Computed values

## Hf$_{2}$MnRu [Fm-3m, cubic], at the lattice parameters of Ta$_{2}$MnRu
rMS-RPBEl results
calculated energy band gap: 0.00 eV

## YSc$_{3}$In$_{2}$N$_{6}$ [P2/m, monoclinic]
SevenNet-0+D3(BJ) (machine-learned potential) results
incompressibility: 188 GPa

## MgGaTlSe$_{2}$Te$_{2}$ [C2, monoclinic]
DFT (LDA) results
formation energy: -0.47 eV atom⁻¹

## Ba$_{3}$In$_{2}$O$_{6}$ [I4/mmm, tetragonal]
evGW@r²SCAN results
calculated minimum vertical band gap: 2.994 eV

## B$_{3}$P$_{2}$N [P3m1, trigonal]
DFT (LDA) results
electron effective mass m*: 0.46 m₀

## ordered MoSe$_{0.5}$Te$_{1.5}$ [Pm, monoclinic]
HSE06+D3(BJ) results
incompressibility: 55 GPa

## chalcopyrite ZnSnSb$_{2}$, (001)-plane biaxial strain: +2.4%
optPBE-vdW results
energy relative to the unstrained structure: 6.254 meV per atom
mean biaxial stress (tension positive): 1.281 GPa

## ScMnPt$_{2}$ [I4/mmm, tetragonal], at the lattice parameters of TiMnPt$_{2}$
AM05 results
density of electronic states g(E) within roughly 0.2 eV on either side of the Fermi level: 0.539 states/eV per atom
Fermi-surface average of v$_{F}$: 3.952 10⁵ m/s
spin polarisation of the electronic states near the Fermi level: -45.28 %
maximum spin magnetic moment on a single atom: 3.585 Bohr magnetons

## AgCd$_{2}$GaO$_{4}$ [I-42m, tetragonal]
hybrid DFT (HSE06) results
formation energy: -1.13 eV atom⁻¹

## AcLuS$_{3}$ [Cmcm, orthorhombic]
hybrid DFT (HSE06) results
formation energy: -2.39 eV atom⁻¹

## Zn2Al2Se5 [P-3m1]
HSE12s results
calculated energy band gap: 1.33 eV

## Hg$_{2}$Zn$_{3}$S$_{4}$Se [R3m, rhombohedral]
DFT (r2SCAN) results
formation energy: -0.63 eV atom⁻¹

## Pb$_{2}$CdSnS$_{4}$ [R-3m, rhombohedral]
hybrid DFT (HSE06) results
calculated minimum vertical band gap: 0.810 eV

## rock-salt InN [Fm-3m, cubic], uniaxial [111] strain of +0.5%
HISS results
V/N: 12.2 Å³ per atom
experimental value: unstrained InN (P63mc): volume = 15.39 Å³/atom (diffraction)

## ZrPtRuZn [F-43m, cubic]
hybrid DFT (HSE06) results
lowest ω$_{opt}$(Γ) (< 0 if imaginary): 162.0 1/cm

## Zn$_{2}$Al [I4/mmm, tetragonal]
r²SCAN+rVV10 results
calculated energy band gap: 0.00 eV